Computed values

1. RuSn2 [I4/mcm, no. 140], Ru-site Bi (Bi_{Ru}), 1/8 substitution: LAK DOS near EF (about ±0.4 eV) 0.465 states/eV per atom
2. Hf3N4 [C2/m], (001) surface, 16.2 Å film: HSEsol calculated band gap 1.95 eV [experiment: bulk Hf3N4 (I-43d): band gap = 1.8 eV (at an unstated temperature, by x-ray absorption and emission)]
3. CrVP2O8F2 [P-1, no. 2], neutral Cr interstitial (Cr_{i}), 28-atom supercell, referenced to the pure elements: r²SCAN (remark: doubtful: it includes the strain energy of another functional's geometry) formation enthalpy -3.99 eV
4. orthorhombic gallium(III) selenide [Imm2, no. 44], Ga-site Cd (Cd_{Ga}), 1/18 substitution: r²SCAN+rVV10 substitution energy E_sub 0.71 eV